Formula & Symmetry & Case & Method & Remark & Calculated band gap [eV] & measured \\
\hline
tetragonal Cu₂ZnI₄ & I4̄2m & - & DD-RSH-CAM & - & 4.17 & Cu2ZnI4 (I-42m): band gap 3.1 eV (film, optical absorption) \\
trigonal HfCrC & P3m1 & - & r²SCAN & - & 0.00 & - \\
orthorhombic Cu₂SOH₂ & Pmn2₁ & - & HSE06 & - & 2.40 & - \\
monoclinic ZnTeO₄ & P2/c & on the lattice of ZnWO4 & LDA+U & - & 1.04 & - \\
tetragonal LaIrAs & I4₁md & -2% biaxial strain in the (100) plane & revTPSS & - & 0.00 & unstrained LaIrAs (I41md): band gap 0 eV (a metal, no gap) \\
Cu6SnMoSe4S4 & Imm2 & - & r2SCAN50 & - & 3.92 & - \\
ilmenite-type NiTiO₃ & - & - & B3LYP & not the ground state; doubtful: the step to a band edge, which was taken from another method's bands, may not hold here & 4.22 & - \\
IrPdCuGa & F-43m & +1% biaxial strain in the (001) plane & WC & - & 0.00 & - \\